When LaRhNiSnAs (P4/nmm, tetragonal) is calculated with PET-OMat-S (machine-learned potential) (remark: without LO-TO splitting), the highest optical phonon frequency at Γ is 226 cm-1.

We ran DFT-PBEsol on Al replacing Ni (6-fold site) in ScNi<sub>5</sub> (P6/mmm, hexagonal) (10% Al) (remark: doubtful: two programs disagree under PBEsol) and found that its net spin magnetic moment per cell is 0.003 μB.

When TaMnRuGa (F-43m, cubic) is calculated with DFT-PBEsol (remark: without LO-TO splitting), the highest optical phonon frequency at Γ is 243 cm-1.

We ran DFT-HSE06 on La<sub>4</sub>In<sub>2</sub>O (I4/mmm, tetragonal) and found that its volume per atom is 30.2 Å3/atom.

Experimentally, bulk Cu2O (cuprite, Pn-3m) has a band gap of 2.17 eV. We ran HSE12s on the (100) surface plane of Cu<sub>2</sub>O (red copper oxide) (Cmcm, orthorhombic) (11.0 Å film) and found that its theoretical electronic band gap is 2.48 eV.

Experimentally, undoped MgSiN2 (Pna21) has a band gap of 5.6 eV (X-ray emission and absorption). We ran HSE03 on Mn replacing Mg in orthorhombic magnesium silicon nitride (Pna2<sub>1</sub>, orthorhombic) (1 in 8) and found that its theoretical width of the largest electronic gap close to E<sub>F</sub> is 4.355 eV, its theoretical occupied-unoccupied gap is 4.355 eV, its net spin magnetic moment per cell is 5 μB and its highest spin moment of any atom is 4.222 μB.

We ran DFT-r2SCAN on a neutral Ga-on-Al antisite in Sc2Ga5Al (Pbam) (32-atom cell) and found that its electronic DOS in a window of about ±0.4 eV centered on the Fermi energy is 0.348 states/eV per atom.

We ran DFT-HSE06 on a neutral missing Zn atom (8-fold site) in MgY<sub>3</sub>Zn<sub>4</sub> (R-3m, rhombohedral) (32-atom cell, from the pure elements) (remark: doubtful: it includes the strain energy of another functional's geometry) and found that its E<sub>f</sub> is 1.25 eV.

When six-layer hexagonal barium ruthenium trioxide is calculated with TM, the electronic DOS in a window of about ±0.4 eV centered on the Fermi energy is 0.665 states/eV per atom.

We ran DFT-PBEsol on PdAuAg<sub>4</sub> (010) (C2/m, monoclinic) (4.1 Å film) and found that its vacuum work function is 4.80 eV.

We ran DFT-HSE06 on In replacing Zn in BaSr<sub>4</sub>Zn (P4/mmm, tetragonal) (1 in 4) (remark: doubtful) and found that its substitution energy E<sub>sub</sub> is -0.75 eV.

We ran WC on the (100) surface of BaMnFeAs2 (I-4m2) (7.9 Å film) (remark: doubtful) and found that its magnetic moment per atom is 1.16 μ_B/atom.

We ran DFT-HSE06 on a neutral missing Ge atom (next to 2 Ge and 2 Si) in Ge<sub>3</sub>Si<sub>8</sub>C (Cm, monoclinic) (36-atom cell) and found that its electronic DOS in a window of about ±0.4 eV centered on the Fermi energy is 0.057 states/eV per atom.

We ran DFT-PBEsol on RuZn4Cd2 (I4/mmm) and found that its theoretical electronic band gap is 0.00 eV.

When PbVO<sub>3</sub>Cl (001) (Pnma, orthorhombic) (7.1 Å film) is calculated with DFT-r2SCAN, the specific surface energy is 0.25 J m⁻².

We ran DFT (LDA) on the (010) surface of Sc5ZrSb6 (C2/m) (18.4 Å film) and found that its vacuum work function is 3.99 eV.

We ran HSE06+D3(BJ) on Br replacing Se (site 4 of 4) in Zr<sub>3</sub>S<sub>2</sub>Se<sub>4</sub> (P3m1, trigonal) (1 in 16) (remark: doubtful: it includes the strain energy of another functional's geometry) and found that its substitution energy E<sub>sub</sub> is -0.15 eV.

We ran vdW-DF-cx on La<sub>3</sub>Rh<sub>9</sub>P<sub>2</sub> (P-3m1, trigonal) and found that its electronic DOS in a window of about ±0.4 eV centered on the Fermi energy is 0.621 states/eV per atom.

When SrCu<sub>4</sub>Sn<sub>2</sub> (101) (I4/mcm, tetragonal) (8.4 Å film) is calculated with DFT-HSE06 (remark: doubtful: it includes the strain energy of another functional's geometry), the specific surface energy is 0.95 J m⁻².

When P substituting for S in MoSCl3 (P-1) (1 in 8) is calculated with r²SCAN+D3(BJ), the a is 6.413 Å, the b-axis lattice constant is 8.774 Å, the length of lattice vector c is 9.595 Å, the average distance from the dopant site to its nearest neighbor is 2.066 Å and the relative change in mean atomic volume is 0.559 %.

We ran DFT-PBEsol on chalcopyrite cadmium silicon diarsenide and found that its volume per atom is 23.8 Å3/atom.

When In substituting for Sn in MgSnSb2 (I-42d) (1 in 10) is calculated with rev-vdW-DF2, the theoretical width of the largest electronic gap close to E<sub>F</sub> is 0.321 eV and the theoretical occupied-unoccupied gap is 0.000 eV.

We ran r²SCAN+SOC on Au replacing Zn in MgHfZn<sub>2</sub> (Fm-3m, cubic) (1 in 16) and found that its substitution energy E<sub>sub</sub> is -1.09 eV.

We ran PBEsol+D3 on AgCdInSe<sub>3</sub> (010) (Cm, monoclinic) (10.7 Å film) and found that its theoretical minimum vertical band gap is 0.909 eV.

When ordered InP<sub>0.25</sub>As<sub>0.25</sub>Sb<sub>0.5</sub> (Amm2, orthorhombic) is calculated with r²SCANh, the theoretical electronic band gap is 0.44 eV.

We ran r²SCAN+rVV10 on Cr replacing Li in LiLa<sub>2</sub>FeO<sub>6</sub> (R-3, rhombohedral) (1 in 4) (remark: not the ground state) and found that its net spin magnetic moment per cell is 17 μB and its highest spin moment of any atom is 3.152 μB.

When a thin film exposing the (110) face of ZrTaC (about 9 Å thick (on the ordered crystal's own axes), with B for the outermost C) is calculated with DFT-PBEsol, the electronic DOS in a window of about ±0.2 eV centered on the Fermi energy is 0.663 states/eV per atom.

We ran TM on a thin film exposing the (001) face of Ge<sub>3</sub>Te<sub>4</sub> (about 12 Å thick, with S for the outermost Te) (remark: doubtful) and found that its electronic DOS in a window of about ±0.2 eV centered on the Fermi energy is 0.363 states/eV per atom.

When FrRb3Te2 (P-4m2) is calculated with DFT-HSE06, the theoretical width of the largest electronic gap close to E<sub>F</sub> is 2.347 eV and the theoretical occupied-unoccupied gap is 2.347 eV.

We ran DFT-PBEsol on a neutral Hf interstitial in CaHf<sub>3</sub>N<sub>4</sub> (P6<sub>3</sub>/mmc, hexagonal) (48-atom cell, from the pure elements) and found that its E<sub>f</sub> is 6.82 eV.

When Nb3CN2 (P-62m) is calculated with DFT-PBEsol, the frequency of the lowest Γ-point optical mode (negative values denote imaginary frequencies) is 227.0 cm-1.

When B2 VTc (110) (6.3 Å film) is calculated with r²SCAN+SOC, the electronic DOS in a window of about ±0.2 eV centered on the Fermi energy is 0.831 states/eV per atom.